DFT results

| Crystal | Symmetry | System | Functional | Result | measured |
|---|---|---|---|---|---|
| Mn2Ta Laves phase | - | - | GGA-PBEsol | formation energy -0.28 eV per atom | formation enthalpy = -43.51 kJ/mol, or -0.1503 eV/atom (C14 Laves, MgZn2-type, high-temperature direct synthesis calorimetry) |
| monoclinic SSeSn | Cm, monoclinic | - | PBE+D3(BJ) | volume 24.0 Å³ per atom | - |
| phi-AgIn2 | I4/mcm, tetragonal | (101) surface plane, 10.8 Å thick | GGA-PBEsol | surface energy 0.66 J/m² | - |
| tetragonal CNTi2 | P4/mmm, tetragonal | (110) surface plane, 8.5 Å thick | LDA | density of states within about 0.2 eV of the Fermi level 0.266 states/eV per atom | - |